First-principles data

NiPd$_{5}$GeSi$_{2}$ (Amm2) by PET-OMat-S (machine-learned potential) → volume 14.3 Å^3/atom
Pb2ZrTiO6 (Pmm2) by r2SCAN meta-GGA → volume 13.8 Å^3/atom
PtHfS$_{4}$ (P2/m), (100) plane strained biaxially by -2% by PET-MAD-S 1.6+D3(BJ) (machine-learned potential) → volume 20.1 Å^3/atom
AlGaB$_{2}$Sb$_{4}$ (Pmm2) by GGA-PBEsol → volume 23.1 Å^3/atom
Al$_{4}$P$_{2}$AsSb (Cm) by DFT-LDA → volume 22.5 Å^3/atom
ordered AlP$_{0.5}$Sb$_{0.5}$ (R3m), external pressure of 2 GPa by GGA-PBEsol → volume 23.9 Å^3/atom
Al$_{2}$Co (P$\bar{3}$m1) by GGA-PBEsol → volume 13.4 Å^3/atom
Fe2PtNi5 (P4/mmm) by GGA-PBEsol → volume 11.3 Å^3/atom
ordered Nb$_{0.25}$Ta$_{0.75}$Si (Pmmm), external pressure of 5 GPa by GGA-PBEsol → volume 15.0 Å^3/atom
Al$_{2}$B$_{2}$N$_{3}$P (Pmm2) by rev-vdW-DF2 → volume 12.9 Å^3/atom
Ta$_{3}$ZrC$_{4}$ (C2/m), (001) plane strained biaxially by +1% by GGA-PBEsol → volume 11.5 Å^3/atom
cubic perovskite cesium lead triiodide by PBEsol+D3(BJ) → volume 47.2 Å^3/atom; vs experimental value: CsPbI3 (Pnma): volume 44.39 Å³/atom (293 K, diffraction)
MoTaN$_{2}$ (P6$_{3}$/mmc), (10$\bar{1}$0) plane strained biaxially by -1.5% by MACE-MPA-0 (machine-learned potential) → volume 10.4 Å^3/atom
LiBiO3 (R-3c), at 7.5 GPa by revTPSS → volume 11.5 Å^3/atom
ZrLaNO$_{2}$ (Pmma), external pressure of 5 GPa by GGA-PBEsol → volume 13.8 Å^3/atom
NbP (niobium phosphide) (I4$_{1}$md), (100) plane strained biaxially by -4.5% by DFT-LDA → volume 14.6 Å^3/atom
HgIn (R-3m) by GGA-PBEsol → volume 24.5 Å^3/atom; vs experimental value: volume 24.34 Å³/atom (diffraction)
RuGa$_{2}$ (P4/mmm) by GGA-PBE → volume 17.2 Å^3/atom
cubic perovskite calcium hafnate (Pm$\bar{3}$m), external pressure of 1.5 GPa by GGA-PBEsol → volume 13.5 Å^3/atom
antifluorite lithium sulfide (Fm$\bar{3}$m) by PBE+D4 → volume 14.9 Å^3/atom; vs experimental value: volume 15.62 Å³/atom (diffraction)
Al$_{2}$CO (aluminum monoxycarbide) (P$\bar{6}$m2) by GGA-PBEsol → volume 10.6 Å^3/atom
ScLa$_{3}$O$_{6}$ (R$\bar{3}$), (11$\bar{2}$0) plane strained biaxially by -1.5% by PET-OMAD-S (machine-learned potential) → volume 16.0 Å^3/atom
AgW (Pm$\bar{3}$m) by GGA-PBEsol → volume 16.0 Å^3/atom
NbLaBa$_{2}$O$_{6}$ (C2/m), (001) plane strained biaxially by -1.2% by GGA-PBE → volume 16.4 Å^3/atom; vs experimental value: unstrained NbLaBa2O6 (C2/m): volume 15.61 Å³/atom (300 K, diffraction)